With PBE+U, we obtain for NaVMo2O8 (C2/c) a net magnetization of 0.00 μB/atom. With WC, we obtain for tetragonal NbFeZn<sub>2</sub> (P4/mmm, No. 123) a net magnetization of 0.60 μB/atom. With PBE+U, we obtain for monoclinic NaNiHf<sub>2</sub>F<sub>11</sub> (C2/m, No. 12) a net magnetization of 0.13 μB/atom. Calculations on orthorhombic HfV<sub>2</sub>Si<sub>2</sub> (Pbcm, No. 57) with DFT (PBE) yield a net magnetization of 0.00 μB/atom. With optB88-vdW, we obtain for monoclinic Co<sub>2</sub>PdMn (P2<sub>1</sub>/m, No. 11) a net magnetization of 0.53 μB/atom. Calculations on rhombohedral MgCr<sub>4</sub>S<sub>8</sub> (R3m, No. 160) (under uniaxial strain of +4.5% in the [11-20] direction, other dimensions fixed) with DFT (PBE) yield a net magnetization of 0.77 μB/atom. Calculations on orthorhombic CrCTe (Pmn2<sub>1</sub>, No. 31) (-1% (010) biaxial strain) with DFT-LDA yield a net magnetization of 0.73 μB/atom. With MS2, we obtain for an atomically thin sheet of CrPSe<sub>4</sub> a net magnetization of 0.50 μB/atom. With DFT (PBE), we obtain for TaWCo4 (F-43m) a net magnetization of 0.19 μB/atom. Calculations on hexagonal ordered VS<sub>1.5</sub>Se<sub>0.5</sub> (P-6m2, No. 187) (+1.5% (0001) biaxial strain) with DFT-LDA yield a net magnetization of 0.18 μB/atom. Calculations on monoclinic Ni<sub>3</sub>Cu<sub>4</sub> (C2/m, No. 12) ([010] axis strained uniaxially by +1%) with DFT (PBEsol) yield a net magnetization of 0.03 μB/atom. Calculations on R-MnO<sub>2</sub> (+3% (001) biaxial strain) with LDA+U yield a net magnetization of 0.00 μB/atom. With DFT (PBEsol), we obtain for LaNi4Cu (P-6m2) (+1% uniaxial strain along [0001]) (remark: doubtful) a net magnetization of 0.08 μB/atom. Calculations on Mn3Bi2O8 (Cmce) with PBE+U yield a net magnetization of 0.85 μB/atom. With DFT (PBEsol), we obtain for rhombohedral Mn<sub>2</sub>CoPdSb<sub>2</sub> (R3m, No. 160) a net magnetization of 1.21 μB/atom. With PBE+U, we obtain for orthorhombic SrMnGa<sub>4</sub>O<sub>8</sub> (Imm2, No. 44) a net magnetization of 0.36 μB/atom. With DFT (PBE), we obtain for tetragonal NdFeSi (P4/nmm, No. 129) a net magnetization of 1.11 μB/atom. In the lab, it shows a saturation moment per atom of 0.467 μB (PbFCl type). With DFT (PBE), we obtain for HfTi2VO8 (Pmmm) (+3.6% shear strain between [010] and [001]) a net magnetization of 0.08 μB/atom. With PBE+U, we obtain for cubic CdFeMn<sub>4</sub>O<sub>8</sub> (F-43m, No. 216) a net magnetization of 0.86 μB/atom. With DFT (PBEsol), we obtain for orthorhombic HFeSe<sub>2</sub> (Pnnm, No. 58) (+2.4% (001) biaxial strain) a net magnetization of 0.22 μB/atom. With DFT (PBE), we obtain for Pb2FeNbO6 (P4/mmm) (on the lattice of Ba2FeNbO6) a net magnetization of 0.41 μB/atom. Calculations on monoclinic CrPdOSe (Pm, No. 6) ([100] axis strained uniaxially by +1.5%) with DFT-LDA yield a net magnetization of 0.00 μB/atom. With DFT (PBE), we obtain for monoclinic TaVS<sub>5</sub> (Pm, No. 6) (in the TaNbS<sub>5</sub> lattice) a net magnetization of 0.08 μB/atom. Calculations on spinel CuCr<sub>2</sub>Se<sub>4</sub> with DFT (PBE) yield a net magnetization of 0.74 μB/atom. Experimentally, it has a saturation moment per atom of 0.68 μB (5 K, magnetometry). Calculations on trigonal HfVS<sub>4</sub> (P-3m1, No. 164) (+2% biaxial strain parallel to (0001), zero out-of-plane strain) with PBE+D3(BJ) yield a net magnetization of 0.17 μB/atom. With DFT (PBEsol), we obtain for CoFeB (Ima2) (+1.6% biaxial strain in the (001) plane) a net magnetization of 0.98 μB/atom. Calculations on Ni4PbP10 (R3m) with DFT (PBE) yield a net magnetization of 0.00 μB/atom. With r2SCAN meta-GGA, we obtain for orthorhombic NiTaO<sub>4</sub> (Cmmm, No. 65) a net magnetization of 0.19 μB/atom. Calculations on hexagonal Pt<sub>4</sub>GeV (P-6m2, No. 187) (-1.2% (0001) biaxial strain) with LAK yield a net magnetization of 0.29 μB/atom. With r2SCAN meta-GGA, we obtain for monoclinic FePt<sub>3</sub>Ni<sub>2</sub> (P2/m, No. 10) a net magnetization of 1.01 μB/atom. With r2SCAN meta-GGA, we obtain for rhombohedral MnCo<sub>3</sub> (R-3m, No. 166) (-1.5% (0001) biaxial strain) a net magnetization of 2.24 μB/atom. In the lab, unstrained Co0.75Mn0.25 (alloy, Fm-3m) shows a saturation moment per atom of 0.5 μB (magnetisation). Calculations on spinel MgCr<sub>2</sub>O<sub>4</sub> with DFT-LDA (remark: not the ground state) yield a net magnetization of 0.86 μB/atom.